Calculated properties

L11 CuPt by PBE → formation energy from the elements -0.16 eV per atom
CuAl2-type Ta₂Ni by PBE → electronic DOS in a window of about ±0.2 eV centered on the Fermi energy 0.976 states/eV per atom
potassium chromite (KCrO₂) (C2/m, #12) by PBEsol → average volume per atom 11.7 Å³ per atom; vs lab value: KCrO2 (R-3m): volume = 11.97 Å³/atom (diffraction)
Hg2PCl (P3m1) by PBEsol → calculated density 6.949 g cm⁻³, average nearest-neighbor distance 2.537 angstrom, a-axis length 4.280 angstrom, unit-cell parameter c 7.043 angstrom, mean distance between the Hg site and its first-shell neighbors 2.613 angstrom
Hg₄BeTe₅ (Imm2, #44) by MACE-MPA-0+D3(BJ) (machine-learned potential) → formation energy from the elements -0.10 eV per atom
Sc₂In₂GaN₅ (R3m, #160), +1% equibiaxial strain in (0001) by revPBE → electron band mass 0.37 mₑ
α-zinc orthovanadate by PBE0 → calculated smallest direct gap 5.066 eV; vs lab value: band gap = 2.96 eV (powder, UV-vis absorption edge with integrating sphere)
Y₂Bi₂AsCl (P3m1, #156) by PBE+D3(BJ) → formation energy from the elements -0.73 eV per atom
LaLuY2O6 (Pm) by r2SCAN → calculated E_gap 4.42 eV
As₂OSe₂ (P4/nmm, #129) by PBE+D3(BJ) → average volume per atom 18.5 Å³ per atom
vacancy-ordered double perovskite K2PtBr6 (Fm-3m), +3% biaxial strain in the (001) plane by PBEsol → average volume per atom 29.2 Å³ per atom; vs lab value: unstrained K2PtBr6 (Fm-3m): volume = 30.80 Å³/atom (diffraction)
WMoTe₄ (P3m1, #156) by MACE-MPA-0 (machine-learned potential) (remark: doubtful: it includes the strain energy of another functional's geometry) → formation energy from the elements -0.20 eV per atom
MgTe (Fm-3m), started as P3221 by PET-MAD-S 1.6+D3(BJ) (machine-learned potential) → average volume per atom 25.7 Å³ per atom; vs lab value: MgTe (P63mc): volume = 32.42 Å³/atom (diffraction)
SnAsO3 (Fm-3m) by PBEsol → formation energy from the elements -0.99 eV per atom
RbTlTe (Pnma, #62) by PET-MAD-S 1.6 (machine-learned potential) → average volume per atom 42.4 Å³ per atom
ScGeGaTe₄, sheet by LDA → electron work function 5.32 eV
Sr₂HfZrO₆ (I4/m, #87) by LDA → average volume per atom 13.3 Å³ per atom
Ga4PAs2Sb (Cm) by PET-OMat-S (machine-learned potential) → lowest zone-center optical phonon frequency (negative if imaginary) 51.59 cm⁻¹
Nb₂S₃Te (P3m1, #156) by vdW-DF-C09 → electronic DOS in a window of about ±0.2 eV centered on the Fermi energy 0.972 states/eV per atom
Au₂CuIn (P3m1, #156) by r2SCAN → electronic DOS in a window of about ±0.4 eV centered on the Fermi energy 0.290 states/eV per atom
SiSn (Imm2, #44), +1.2% equibiaxial strain in (001) by PBE → a-axis length 4.299 angstrom, b-axis length 4.349 angstrom, unit-cell parameter c 18.09 angstrom, calculated density 4.324 g cm⁻³, average nearest-neighbor distance 2.583 angstrom, minimum first-shell coordination distance d_min of Si 2.482 angstrom
trigonal tellurium (P3₁21, #152), uniaxial [112̄0] strain of -1.5% by LDA → calculated E_gap 0.00 eV; vs lab value: unstrained Te (hexagonal, P3121): band gap = 0.33 eV
PdRuFe₄ (Cmme, #67), -1.2% equibiaxial strain in (001) by PBE → electronic DOS in a window of about ±0.4 eV centered on the Fermi energy 0.982 states/eV per atom, DOS spin polarization near E_F -14.75 %, highest spin magnetic moment among all atomic sites 2.722 μB, average in-plane stress (tensile positive) -4.581 GPa
Ruddlesden–Popper Sr₂FeO₃F, +1% biaxial strain parallel to (001), zero out-of-plane strain by PBE → highest spin magnetic moment among all atomic sites 3.509 μB, average in-plane stress (tensile positive) 2.286 GPa